{"compound": "Pd3Nb6S16Br2", "space_group": "P1", "system": "far pair", "method": "r2SCAN+D3(BJ)", "density of states N(E) averaged over approximately E_F ± 0.4 eV [states/eV per atom]": 0.214}
{"compound": "LaRh6Si3Sb", "space_group": "P-6m2", "system": "Pb substituting for Si, 1 in 9", "method": "HSE", "density of states N(E) averaged over approximately E_F ± 0.4 eV [states/eV per atom]": 0.297}
{"compound": "DyRh2Si2", "space_group": "I4/mmm", "method": "HISS", "density of states N(E) averaged over approximately E_F ± 0.4 eV [states/eV per atom]": 0.264, "spin polarisation of the electronic states near the Fermi level [%]": 0.70, "maximum local spin moment [μ_B]": 5.056, "expt.": "ordered moment = 9.9 μB (for Dy, neutron powder diffraction)"}
{"compound": "BaAuIn2Ge", "space_group": "I4mm", "system": "neutral Va(In), calculated in a cell of 25 atoms", "method": "HSE", "density of states N(E) averaged over approximately E_F ± 0.4 eV [states/eV per atom]": 0.289}
{"compound": "Cu3SbS4", "space_group": "P-43m", "system": "Mg substituting for Cu, 1 in 12", "method": "BEEF-vdW", "density of states N(E) averaged over approximately E_F ± 0.4 eV [states/eV per atom]": 0.321}
{"compound": "VMo4GeSi2", "space_group": "C2/c", "system": "Zn substituting for Ge, 1 in 4", "method": "r²SCAN", "density of states N(E) averaged over approximately E_F ± 0.4 eV [states/eV per atom]": 0.579}
{"compound": "Sn5Ge2Si5", "space_group": "Pm", "method": "r²SCAN", "remark": "doubtful", "density of states N(E) averaged over approximately E_F ± 0.4 eV [states/eV per atom]": 0.083}
{"compound": "Ca3MgPd8", "space_group": "R3m", "method": "r²SCAN", "density of states N(E) averaged over approximately E_F ± 0.4 eV [states/eV per atom]": 0.540}